At the r²SCAN+D3(BJ) level, SSe3SnZr in Cm shows a volume of 25 Å³/atom. At the MACE-MPA-0 (machine-learned potential) level, body-centered cubic Au shows a volume of 18 Å³/atom. Experimentally, Au (Fm-3m) has a volume of 16.96 Å³/atom (diffraction).